First-principles data

Q: What does HSE06@PBE give for rock-salt LiBr(001) surface (16.2 Å film)?
A: The calculated band gap is 6.08 eV.
Experiment gives bulk LiBr (Fm-3m) a band gap of 7.9 eV.

Task: estimate the HSE06@PBE result for a 2D form of monoclinic As2Te3 in C2/m (4 layers).
Answer: calculated band gap 0.73 eV
Experiment gives bulk As2Te3 (C2/m) a band gap of 1.0 eV (298 K).

Q: What does PW91 give for monoclinic TiSiO4 in C2?
A: The calculated band gap is 3.77 eV.

Task: estimate the HSE06@PBE result for trigonal ordered GaP0.5As0.5 in P3m1.
Answer: calculated band gap 1.62 eV
In experiments on GaP0.5As0.5 (alloy, F-43m), the band gap is 2.0 eV (300 K).

Q: What does LDA (VWN) give for monoclinic HfVS4 in P2/m?
A: The calculated band gap is 0.00 eV.

Q: What does GGA-PBEsol give for tetragonal BaAg2As2(100) surface in I4/mmm (9.0 Å film)?
A: The calculated band gap is 0.00 eV.

Task: estimate the r²SCAN result for monoclinic GeSiC in C2/m.
Answer: calculated band gap 0.00 eV

Task: estimate the GGA-PBE result for a (100) film of TaGa2Al (about 8 Å thick, with Tl for the outermost Al).
Answer: calculated band gap 0.00 eV

Task: estimate the HSE result for rhombohedral ordered InP0.5As0.5(11-20) surface in R3m (10.6 Å film).
Answer: calculated band gap 1.53 eV

Q: What does r²SCAN+rVV10 give for orthorhombic TiSi in Cmmm?
A: The calculated band gap is 0.00 eV.
Measurements on TiSi (Pnma) find a band gap of 0 eV (metallic, no gap).

Q: What does rev-vdW-DF2 give for a 2D form of monoclinic ordered SnS0.5Se0.5 in P2_1/m (2 layers)?
A: The calculated band gap is 0.80 eV.

Q: What does HSE06@PBE give for SiGeN2O in Cc?
A: The calculated band gap is 5.20 eV.

Q: What does HSE give for monoclinic Cd2Mg3Zn5Te10 in Pm?
A: The calculated band gap is 2.09 eV.

Task: estimate the GGA-PBEsol result for monoclinic PbSn2O3 in P2_1/m.
Answer: calculated band gap 0.19 eV

Q: What does r²SCAN+D3(BJ) give for Zr3Si in P42/n?
A: The calculated band gap is 0.00 eV.
When it is measured, the band gap is 0 eV (Ti3P type, a metal, no gap).

Q: What does HSE06@PBE give for the (001) surface of neighborite (NaMgF3) (8.0 Å film)?
A: The calculated band gap is 8.01 eV.